- orthorhombic CoNiCuAl3 (space group Amm2): DFT (r2SCAN) energy of formation -0.49 eV/atom
- cubic Ge3N4 (space group I-43d): r²SCAN+D3(BJ) (remark: doubtful: it includes the strain energy of another functional's geometry) energy of formation -0.16 eV/atom; vs observed: Ge3N4 (phase not stated): formation enthalpy -68.2 kJ/mol (298 K)
- orthorhombic TiW4 (space group Fmmm): DFT (PBE) (remark: doubtful: it includes the strain energy of another functional's geometry) energy of formation -0.01 eV/atom
- Ba2SnPbTi4O12 (space group Amm2): SevenNet-l3i5 (machine-learned potential) energy of formation -2.71 eV/atom
- orthorhombic Y3NbO7 (space group Cmcm): DFT (PBE) (remark: doubtful: it includes the strain energy of another functional's geometry) energy of formation -3.34 eV/atom
- MnFePtNi5 (space group P4/mmm): MACE-MPA-0 (machine-learned potential) energy of formation -0.14 eV/atom
- hexagonal TiW2CN2 (space group P-6m2): DFT (PBE) (remark: doubtful: it includes the strain energy of another functional's geometry) energy of formation -0.75 eV/atom
- tetragonal MnFe2Pt4Ni5 (space group P4mm): WC (remark: doubtful: it includes the strain energy of another functional's geometry) energy of formation -0.17 eV/atom
- orthorhombic CrCoCu (space group Imm2): DFT (PBEsol) energy of formation 0.17 eV/atom
- orthorhombic KLaC2O6 (space group Pmn21): PBE+D3(BJ) (remark: doubtful: it includes the strain energy of another functional's geometry) energy of formation -2.18 eV/atom
- monoclinic InGa2AlAs2N2 (space group Cm): PET-OMAD-S (machine-learned potential) energy of formation -0.25 eV/atom
- monoclinic TiSiGe (space group P2/c): SevenNet-l3i5 (machine-learned potential) energy of formation -0.52 eV/atom
- monoclinic ScInAl2O6 (space group Cm): DFT (PBEsol) energy of formation -2.85 eV/atom
- hexagonal Ca3Ag3As2P (space group P-62m): DFT (r2SCAN) (remark: doubtful: it includes the strain energy of another functional's geometry) energy of formation -0.87 eV/atom
- PbZrBr6 (space group P312): SevenNet-0+D3(BJ) (machine-learned potential) energy of formation -1.46 eV/atom
- Ta3CrTe4Se4, sheet: PW91 (remark: not the ground state; doubtful: it includes the strain energy of another functional's geometry) energy of formation -0.48 eV/atom
- monoclinic Pd2Au3Ag (space group C2/m): DFT-LDA (remark: doubtful: it includes the strain energy of another functional's geometry) energy of formation -0.03 eV/atom
- monoclinic CaP3 (space group C2/m): DFT (PBEsol) energy of formation -0.68 eV/atom
- epsilon-Ti2N (space group P42/mnm): SevenNet-l3i5 (machine-learned potential) energy of formation -1.38 eV/atom; vs observed: formation enthalpy -397.4 kJ/mol (handbook value quoted as experimental)
- monoclinic Ga5AlP2NAs3 (space group Pm): DFT (PBEsol) energy of formation -0.28 eV/atom
- hexagonal HfWN2 (space group P-6m2): DFT (PBE) energy of formation -0.89 eV/atom
- Pt4SeS5Te2, sheet: PET-MAD-S 1.6+D3(BJ) (machine-learned potential) energy of formation -0.39 eV/atom
- orthorhombic WGeSi (space group Amm2): PW91 (remark: doubtful: it includes the strain energy of another functional's geometry) energy of formation -0.07 eV/atom
- beta-Y2Si2O7 (space group C2/m): DFT-LDA (remark: doubtful: it includes the strain energy of another functional's geometry) energy of formation -3.62 eV/atom